Simulation summary

[PET-MAD-S 1.6 (machine-learned potential)] ordered MgS0.5Te0.5 (R3m): atomic volume = 27.8 A^3/atom
[r2SCAN meta-GGA] 4H-Ag (P63/mmc), -2.4% axial strain in the [11-20] direction: atomic volume = 17.2 A^3/atom [expt.: unstrained Ag (P63/mmc): volume 18.04 Å³/atom (diffraction)]